{"formula": "YScInN3", "sg": "P4/nmm", "case": "(100) surface, 5.0 Å film", "xc": "r2SCAN", "nearest-neighbor distance averaged over all atoms [Å]": 2.201, "film thickness t from the outermost nuclear positions [Å]": 3.262, "closest atom–atom distance [Å]": 2.091}
{"formula": "ordered Mg0.5Zn0.5S (11-20)", "sg": "P3m1", "case": "5.8 Å film", "xc": "PET-OMat-S (machine-learned potential)", "surface energy σ [J/m^2]": 0.5}
{"formula": "AgAl2CuSTe3", "sg": "P1", "xc": "HSE06", "CBM effective mass [mₑ]": 0.18}
{"formula": "Al2Ba2CaPt7", "sg": "C2/m", "case": "Cd at the Al position, 1 in 6", "xc": "PET-MAD-S 1.6 (machine-learned potential)", "substitution energy [eV]": 2.3}
{"formula": "HgZnSeTe", "sg": "P3m1", "case": "(11-20) surface, 10.7 Å film", "xc": "r2SCAN", "surface energy σ [J/m^2]": 0.1}
{"formula": "ordered Mo0.25W0.75Pt2", "sg": "Immm", "xc": "r2SCAN", "cell volume per atom [A^3/atom]": 15}
{"formula": "BaPRu", "sg": "P4/nmm", "xc": "r2SCAN", "a-axis length [Å]": 4.057, "unit cell dimension c [Å]": 10.00, "density ρ [g/cm^3]": 5.434, "nearest-neighbor distance averaged over all atoms [Å]": 2.665, "average distance from P to its 4 nearest neighbors [Å]": 2.331}
{"formula": "B4C2Ce2Co3Ir", "sg": "C222", "xc": "MACE-MPA-0 (machine-learned potential)", "cell volume per atom [A^3/atom]": 11}
{"formula": "ordered Hf0.75Zr0.25S1.75Te0.25", "sg": "Pm", "case": "neutral Zr-on-Hf antisite (next to 4 S), 24-atom cell, from the pure elements", "xc": "PET-OMAD-S (machine-learned potential)", "remark": "doubtful: it includes the strain energy of another functional's geometry", "E_form [eV]": 0.0}
{"formula": "Nb6O", "sg": "C2/m", "case": "F at the O position, 1 in 4", "xc": "HSE06", "substitution energy [eV]": 2.4}
{"formula": "tetradymite-type Sb2SeTe2", "sg": "R-3m", "experiment": "band gap 0.34 eV (296 K, optical transmission)", "xc": "B3PW91", "computed largest spacing between adjacent energy levels near the Fermi level [eV]": 0.863, "computed HOMO-LUMO gap [eV]": 0.863}
{"formula": "Sc3ZnAl3Si2", "sg": "P-62m", "case": "(10-10) surface, 5.8 Å film", "xc": "r2SCAN", "nearest-neighbor distance averaged over all atoms [Å]": 2.612, "film thickness t from the outermost nuclear positions [Å]": 4.579, "closest atom–atom distance [Å]": 2.542}